We ran DFT (PBEsol) on Nb1 Si6 Ta2 [C222, no. 21] and found that its near-Fermi-level density of states (DOS, window half-width ≈ 0.2 eV) is 0.374 states/eV per atom.
We ran DFT (PBEsol) on Cd1 O6 Si2 Zn1 [R3, no. 146] and found that its heat of formation is -2.1 eV/atom.
We ran DFT (PBEsol) on dimolybdenum nitride (Mo2N) [I4_1/amd, no. 141] ((001) biaxial strain, ε = +2%) and found that its near-Fermi-level density of states (DOS, window half-width ≈ 0.2 eV) is 0.680 states/eV per atom, its elastic strain energy is 14.10 meV per atom and its mean biaxial stress (tension positive) is 9.597 GPa.
We ran PET-OMat-S (machine-learned potential) on Ta2MoC3 [P-3m1] and found that its bulk elastic modulus is 315 GPa.
We ran PW91 on Ge1 O8 Si3 [P2/m, no. 10] and found that its conduction-band effective mass is 0.44 mₑ.
We ran DFT-LDA on Hf2 S1 Se3 [P-3m1, no. 164] (P-3m1-type order, 25% pairs of dissimilar atoms) (remark: doubtful: the gap is so narrow that the bands may be inverted) and found that its direction-averaged hole mass mh (harmonic mean) is 0.245 mₑ.
As measured, Ba2BiSbO6 (R-3) has a volume of 15.66 Å³/atom (diffraction). We ran r2SCAN meta-GGA on rhombohedral Ba2BiSbO6 and found that its volume per atom is 16 Å^3/atom.
When Al1 Bi2 In1 [R3m, no. 160] ((0001) biaxial strain, ε = +1.6%) is calculated with DFT (PBEsol) (remark: doubtful), the near-Fermi-level density of states (DOS, window half-width ≈ 0.2 eV) is 0.049 states/eV per atom.
We ran r2SCAN meta-GGA on F6 Ga1 Ni1 Tl1 [P-31c, no. 163] and found that its magnetic moment per atom is 0.0 μ_B/atom.
We ran DFT (PBEsol) on Cd2 Hg1 S4 Zn1 [P3m1, no. 156] (P3m1-type order, 20% pairs of dissimilar atoms) and found that its lattice parameter along the a axis is 4.037 angstrom, its lattice parameter c is 13.32 angstrom, its calculated density is 5.469 g cm⁻³ and its mean NN distance is 2.450 angstrom.
We ran vdW-DF2 on Mg4 O7 Zn3 [R-3m, no. 166] (R-3m-type order, 43% pairs of dissimilar atoms) (remark: doubtful: it includes the strain energy of another functional's geometry) and found that its energy relative to the ordered R3m structure is -2.030 meV per atom.
We ran PET-OMat-S (machine-learned potential) on chalcopyrite copper thiogallate (initial symmetry: Cc (No. 9)) and found that its heat of formation is -0.6 eV/atom.
When Bi8 S9 [R-3m, no. 166] is calculated with HSE06+D3(BJ), the theoretical energy gap is 0.0 eV.
In the lab, unstrained Ni3TeO6 (R3) shows an ordered moment of 2.03 μB (for Ni, neutron powder diffraction). We ran r2SCAN meta-GGA on Ni3TeO6 [R3] (-2% biaxial strain in the (0001) plane) and found that its direction-averaged hole mass mh (harmonic mean) is 3.653 mₑ, its largest atomic spin magnetic moment is 1.657 μB, its elastic strain energy is 9.260 meV per atom and its mean biaxial stress (tension positive) is -7.084 GPa.
When Pt1 S4 V1 [P2/m, no. 10] (2 GPa) is calculated with HSE06 hybrid DFT, the theoretical energy gap is 0.0 eV.
We ran r2SCAN meta-GGA on a sheet of Br4 Cr4 O1 S3 and found that its magnetic moment per atom is 1.0 μ_B/atom.
We ran DFT (PBE) on K1 Li1 O1 [F-43m, no. 216] and found that its heat of formation is -1.0 eV/atom.
As measured, CsMnF3 (Pm-3m) has an ordered moment of 4.77 μB (for Mn, 10 K, neutron powder diffraction). When cubic caesium manganese fluoride is calculated with DFT (PBE) (remark: not the ground state), the polycrystalline shear modulus in the Voigt-Reuss-Hill approximation is 27.14 GPa, the aggregate Young's modulus Y (VRH) is 70.64 GPa, the elastic stiffness c11 is 89.54 GPa, the elastic stiffness c12 is 44.19 GPa, the elastic stiffness c44 is 30.61 GPa and the largest atomic spin magnetic moment is 4.271 μB.
We ran DFT (PBEsol) on CsGaOTe [Pmm2] and found that its calculated density is 4.993 g cm⁻³, its mean NN distance is 2.373 angstrom, its lattice parameter along the a axis is 3.302 angstrom, its b is 4.996 angstrom, its lattice parameter c is 6.981 angstrom and its average Te-site bond length (2 nearest neighbors) is 2.751 angstrom.
We ran PET-OMAD-S (machine-learned potential) on Hf3 Mo8 Zr1 [R3m, no. 160] ((0001) biaxial strain, ε = -0.8%) and found that its elastic strain energy is 1.524 meV per atom and its mean biaxial stress (tension positive) is -1.759 GPa.
When L12 LiAl3 (strained +4.5% in shear between [001] and [110]) is calculated with DFT (PBE), the mean NN distance is 2.804 angstrom, the minimum first-shell coordination distance d_min of Al is 2.804 angstrom and the longest Al–neighbour distance in the first coordination sphere is 2.895 angstrom.
We ran PBE0@PBE on Zn2Cd4SeTe5 [Pmm2] (+2.4% biaxial strain in the (010) plane) and found that its theoretical smallest direct gap is 1.839 eV.
When Ca1 S1 Sr1 Te1 [R3m, no. 160] is calculated with rVV10, the conduction-band effective mass is 0.39 mₑ.
We ran r2SCAN meta-GGA on Ge3 Pt8 Si5 [Cm, no. 8] (lattice parameters set to Ni8Ge3Si5 values) and found that its near-Fermi-level density of states (DOS, window half-width ≈ 0.4 eV) is 0.193 states/eV per atom.
When Hf1 O8 Ti1 W2 [Cmm2, no. 35] ((001) biaxial strain, ε = -0.75%) is calculated with DFT-LDA, the near-Fermi-level density of states (DOS, window half-width ≈ 0.4 eV) is 0.473 states/eV per atom.
We ran HSE06 hybrid DFT on Ca1 O6 Sr1 Ti2 [P4/mmm, no. 123] (lattice parameters set to BaCaTi2O6 values) and found that its theoretical energy gap is 3.2 eV.
We ran r2SCAN+rVV10 on Al2 Ge4 O11 [P-1, no. 2] (remark: doubtful: it includes the strain energy of another functional's geometry) and found that its heat of formation is -2.2 eV/atom.
We ran r2SCAN+rVV10 on Pt1 S4 Ta1 [C2/m, no. 12] (1 GPa) and found that its near-Fermi-level density of states (DOS, window half-width ≈ 0.2 eV) is 0.539 states/eV per atom.
When Al1 Mn1 Ru2 [I4/mmm, no. 139] is calculated with DFT (PBEsol), the calculated density is 9.181 g cm⁻³, the mean NN distance is 2.555 angstrom, the lattice parameter along the a axis is 4.175 angstrom, the lattice parameter c is 5.896 angstrom and the average Ru-site bond length (8 nearest neighbors) is 2.555 angstrom.
We ran DFT (PBEsol) on a sheet of diantimony tritelluride (Sb2Te3) and found that its lattice parameter along the a axis is 4.224 angstrom, its mean NN distance is 3.005 angstrom and its z_max − z_min of the atomic positions is 7.334 angstrom.
We ran DFT (PBE) on C2 Ge1 Si1 [R3m, no. 160] and found that its elastic stiffness c33 is 471.5 GPa and its elastic stiffness c44 is 144.9 GPa.
When Ag1 Al1 Co1 Ru1 [F-43m, no. 216] (lattice parameters set to RuRhAgAl values) is calculated with DFT (PBE), the near-Fermi-level density of states (DOS, window half-width ≈ 0.2 eV) is 1.127 states/eV per atom, the average Fermi velocity is 2.391 10⁵ m/s, the near-EF spin polarization is -68.72 %, the largest atomic spin magnetic moment is 1.434 μB, the Drude plasma energy ħω_p averaged over directions is 4.370 eV and the bulk resistivity × MFP, directional mean is 9.781 10⁻¹⁶ Ω m².